Calculated properties

| formula | space group | case | functional | remark | volume [Å³/atom] | experiment |
|---|---|---|---|---|---|---|
| ordered AlP₀.₈As₀.₂ | I4̄m2, #119 | at 3 GPa | GFN1-xTB (tight binding) | - | 20.6 | - |
| Se2 Te1 | C2/m, #12 | [001] axis strained uniaxially by -1% | r2SCAN+D4 | - | 28.6 | - |
| Mo6PtAg | Pm-3 | - | PBEsol | - | 15.3 | - |
| Pt3S | Cmcm | - | MACE-MPA-0 (machine-learned potential) | doubtful: it relaxed to a cell whose proportions differ from the given one's by over 8% | 16.5 | - |
| As2 Ca1 O8 Pt1 | C2/m, #12 | - | PET-MAD-S 1.6 (machine-learned potential) | - | 13.0 | - |
| 1T-SnSe₂ | - | - | r2SCAN+rVV10 | - | 26.3 | volume = 25.64 Å³/atom (diffraction) |
| ordered SrMg₁.₅Cd₀.₅InSn | C2, #5 | - | r2SCAN | - | 27.8 | - |
| Mo3 S3 Se2 Te1 | P3m1, #156 | [11̄00] axis strained uniaxially by +0.8% | LDA | - | 19.0 | - |
| 4H-ZnS | - | +1.2% (0001) biaxial strain | PBEsol | - | 19.6 | unstrained ZnS (4-layer polytype, P63mc): volume = 19.81 Å³/atom (diffraction) |
| In2 S1 | Cmcm, #63 | - | PET-OMat-S (machine-learned potential) | - | 26.3 | - |
| Mg1 N2 Ta1 | I4₁/amd, #141 | - | PBEsol | - | 10.1 | - |
| TiSe2Br2 | C2/m | - | rVV10 | - | 25.8 | - |
| Ge2 Ir1 Mn1 Y1 | F222, #22 | - | HSE06 | - | 17.7 | - |
| In1 Ir1 Zn1 Zr1 | F4̄3m, #216 | [110] axis strained uniaxially by -1% | optB88-vdW | - | 17.9 | - |
| Cu1 In1 Pd1 Ti1 | F4̄3m, #216 | - | HISS+SOC | - | 15.6 | - |
| Li2 Na2 P2 Sr1 | R3̄m, #166 | - | SG4 | - | 20.5 | - |
| Sc1 Te2 | C2/m, #12 | - | BEEF-vdW | - | 28.0 | - |
| Ag1 Co4 Sn1 | F4̄3m, #216 | - | HSE06 | doubtful | 14.7 | - |
| In1 Mg1 Pt2 | I4/mmm, #139 | - | r2SCAN | - | 16.5 | - |
| Al1 Ni7 | I4/mmm, #139 | +0.75% (100) biaxial strain | PBEsol | - | 10.7 | - |
| Au2 Cu1 Zn2 Zr1 | C2/m, #12 | - | HSEsol | - | 16.1 | - |
| Cl5 Cs2 F1 K1 Pd1 | Cm, #8 | - | PBEsol | - | 28.0 | - |
| ordered Mg₀.₅Zn₀.₅O | P3m1, #156 | [0001] axis strained uniaxially by +1.5% | vdW-DF-cx | - | 12.2 | - |
| Ag2 Na1 O9 Ta3 | P3̄m1, #164 | - | r2SCAN | - | 12.4 | - |
| Cu1 Mo1 Ti2 | Fm3̄m, #225 | - | PET-OMat-S (machine-learned potential) | - | 15.1 | - |
| Mg1 Ni1 O2 | P4/mmm, #123 | - | HSE12s | - | 9.1 | - |
| S5 Ta2 Te1 W1 | P3m1, #156 | - | LDA | - | 18.5 | - |
| Ba1 Cu2 Te2 | I4/mmm, #139 | - | PET-OMat-S+D3(BJ) (machine-learned potential) | - | 24.7 | - |
| CsCl-type NiMn | - | - | AM05 | - | 11.8 | volume = 13.23 Å³/atom (diffraction) |
| Be1 O1 | P4₂/mnm, #136 | -2% (110) biaxial strain | r2SCAN+rVV10 | - | 6.9 | unstrained Be1 O1 (P42/mnm): volume = 6.97 Å³/atom (diffraction) |
| Ge4 S4 Se1 Sn2 Te1 | Cm, #8 | - | SOGGA | - | 21.7 | - |
| Mg1 Te1 | F4̄3m, #216 | - | PET-OMAD-S (machine-learned potential) | - | 33.3 | Mg1 Te1 (P63mc): volume = 33.00 Å³/atom (diffraction) |